Simulation summary

| Formula | Symmetry | Functional | Volume [A^3/atom] | experiment |
|---|---|---|---|---|
| NaUO3 (sodium uranate(V)) | Pm-3m, no. 221 | PET-OMat-S (machine-learned potential) | 15.8 | NaUO3 (Pnma): volume 14.11 Å³/atom (diffraction) |
| HfV4Mo | Cmmm, no. 65 | PET-OMat-S (machine-learned potential) | 15.2 | - |